DFT results

formula & space group & system & method & mean atomic volume [Å3/atom] & experiment \\
\hline
CaTi$_2$O$_4$ & Cmcm, no. 63 & - & GGA-PBEsol & 10.5 & volume 10.87 Å³/atom (diffraction) \\
Hf3Nb3N4O6 & Amm2 & - & r²SCAN & 13.4 & - \\
RbTlZn$_2$As$_2$ & P$\bar{3}$m1, no. 164 & - & PET-OMat-S (machine-learned potential) & 28.0 & - \\
In$_3$GaAs$_2$Sb$_2$ & Fmm2, no. 42 & biaxial ε$_∥$ = +0.75%, (001) plane & GGA-PBEsol & 29.9 & - \\
Ti$_2$FeAuCo$_2$Al$_2$ & P$\bar{4}$m2, no. 115 & biaxial ε$_∥$ = -0.75%, (001) plane & GGA-PBEsol & 12.9 & - \\
CaTiF$_6$ & R$\bar{3}$m, no. 166 & - & WC & 12.0 & - \\
CdSn$_5$Te$_6$ & C2/m, no. 12 & biaxial ε$_∥$ = +3%, (001) plane & BLYP & 36.6 & - \\
ScNi$_3$Ga$_2$ & P6$_3$/mmc, no. 194 & uniaxially strained by -2% along [0001] & GGA-PBEsol & 13.1 & - \\
Ca3Sc3Ge2TaO14 & P321 & - & HSE & 13.5 & - \\
stannite Cu$_2$CdGeTe$_4$ & - & - & DFT-LDA & 27.2 & - \\
MgSn$_4$N$_5$ & Immm, no. 71 & - & PET-MAD-S 1.6 (machine-learned potential) & 12.9 & - \\
Sc$_2$GaSb & Cmcm, no. 63 & - & HSEsol & 22.1 & - \\
V9Nb2 & C2/m & at 9 GPa & GGA-PBEsol & 13.2 & - \\
Y$_6$As$_2$Sb$_3$Bi & C2/m, no. 12 & biaxial ε$_∥$ = -1.5%, (001) plane & PET-OMAD-S (machine-learned potential) & 26.7 & - \\
Ni$_3$CoInBi & P$\bar{6}$m2, no. 187 & - & PET-OMat-S (machine-learned potential) & 14.6 & - \\
In$_2$Ga$_3$N$_4$Sb & R3m, no. 160 & - & PET-OMat-S (machine-learned potential) & 16.8 & - \\